compound; symmetry; system; method; result; measured
La4O5S; P-3m1, trigonal; -; r2SCAN; enthalpy of formation -3.57 eV/atom; -
Li4Sr3Ge2Sb2; Immm, orthorhombic; -; PBE; volume per atom 24.8 A^3/atom; -
orthorhombic barium indate; -; -; HSE06; calculated minimum direct band gap 2.19 eV; optical gap 2.94 eV (at an unstated temperature, by diffuse reflectance spectroscopy, on a polycrystal)
chalcopyrite CuGaS2; I-42d; carriers: electrons; a thermal average over PBEsol's bands (fitted to HSE06's); conduction-band conductivity mass m*σ based on HSE06 band energies 0.210 mₑ; -
sodium peroxydisulfate; P-1, triclinic; -; r2SCAN; static relative permittivity 5.0; -
CaNi2Zn3; P6/mmm, hexagonal; -; r2SCAN; "density 6.37 g/cc; decomposition energy (negative if stable) 19 meV atom⁻¹; atomisation energy per atom 2.93 eV/atom; DOS(EF) 0.46 per eV per atom"; -
CsAu3Se2; P-3m1, trigonal; -; HSE06; calculated minimum direct band gap 2.65 eV; -
MgZn2P2; P-3m1, trigonal; -; r2SCAN; static relative permittivity 25.4; -
Nb2BeGe; P2_1/m, monoclinic; -; r2SCAN; enthalpy of formation -0.51 eV/atom; -
Mo3Re2C; P4_132, cubic; -; r2SCAN; magnetization M 0.00 μB per atom; -
Ti2TcAl; Fm-3m, cubic; -; r2SCAN; enthalpy of formation -0.52 eV/atom; -
Hg3In; Pm-3m, cubic; -; PBEsol; enthalpy of formation -0.02 eV/atom; -
iodine oxide trifluoride; P2_12_12_1, orthorhombic; -; r2SCAN+rVV10; "density 4.48 g/cc; decomposition energy (negative if stable) 6 meV atom⁻¹; atomisation energy per atom 2.72 eV/atom"; -
Lu2ScSe4; Cmmm, orthorhombic; -; r2SCAN+rVV10; "spectral width of the transparent region above the lowest plasmon frequency 0.90 eV; hyperbolic window width ΔE 0.01 eV; chroma C* 13; lightness index L* 51; CIELAB red–green component 0.00; CIELAB b* -13"; -
CaPoF6; R-3, rhombohedral; -; r2SCAN+rVV10; magnetization M 0.00 μB per atom; -
Ti3PdPt2Ge3; P3m1, trigonal; -; r2SCAN+rVV10; volume per atom 17.3 A^3/atom; -
CsGaS2-mC16; C2/c, monoclinic; -; r2SCAN+rVV10; volume per atom 30.2 A^3/atom; volume 30.83 Å³/atom (diffraction)
BaSr2PbSe4; Pmmm, orthorhombic; -; HSE06; calculated energy gap 2.47 eV; -
cesium ditungstate; Cmce, orthorhombic; -; r2SCAN; enthalpy of formation -2.35 eV/atom; -
Os2AlSi2; P-3m1, trigonal; -; r2SCAN+rVV10; volume per atom 14.5 A^3/atom; -
LiSrP; P4/nmm, tetragonal; gap: G0W0, wavelength: 589, thickness: 100; r2SCAN+rVV10 with independent particles and G0W0's gap, where absorption reaches 1 per μm; photon energy at which the absorption coefficient reaches 1 μm⁻¹ 1.94 eV; -
4H-tin(IV) sulfide; P6_3mc, hexagonal; temperature: 600, doping: 20; a constant relaxation time in r2SCAN with spin-orbit coupling; "S (n-type, 10²⁰ cm⁻³, 600 K, constant τ) -200 μV/K; Seebeck coefficient at 600 K and a hole concentration of 10²⁰ cm⁻³ in the constant relaxation time approximation 391 μV/K"; -
ullmannite-type PdSbS; -; -; PBEsol with the coupling to phonons; electronic specific heat coefficient γ 5.13 mJ/(mol K²); -
SiClF2; P-1; -; r2SCAN+rVV10 with independent particles and HSE06's gap, at long wavelengths; "zero-frequency birefringence at the independent-particle level 0.094; static refractive index in the independent-particle approximation 1.64"; -
potassium dichloroiodate(I); Pa-3, cubic; -; r2SCAN; r2SCAN electronic dielectric constant 3.21; -
magnesium thioaluminate; I-42m, tetragonal; -; PBEsol; constant-volume pressure rise per kelvin at 300 K from DFT-PBEsol 0.76 MPa/K; -
NiTiS2; P3m1; -; LDA; volume per atom 14.6 A^3/atom; -
AgSn2Se2I; R3m, rhombohedral; -; r2SCANh; magnetization M 0.00 μB per atom; -
Li2RhSb; F-43m; -; r2SCAN, from the optical spectrum; intraband plasma frequency 6.37 eV; -
CsCuTeO3; P2_1/m, monoclinic; temperature: 300; Boltzmann equation in PET-MAD, on a structure that the potential relaxed and DFT didn't; "coherence (tunnelling) conductivity normalised to total κL at 300 K (BTE, MLIP force constants) 17 %; four-phonon scattering rate normalized to the total rate for heat-carrying phonons at 300 K (BTE with MLP force constants) 20 %; κ-weighted median phonon MFP (MLIP, BTE, 300 K) 6.0 nm"; -
Sr3CdZn5O9; Cc, monoclinic; -; r2SCAN; calculated energy gap 1.84 eV; -
Na4UO5; I4/m, tetragonal; -; r2SCAN; "density 5.24 g/cc; decomposition energy (negative if stable) -64 meV atom⁻¹; atomisation energy per atom 4.93 eV/atom"; -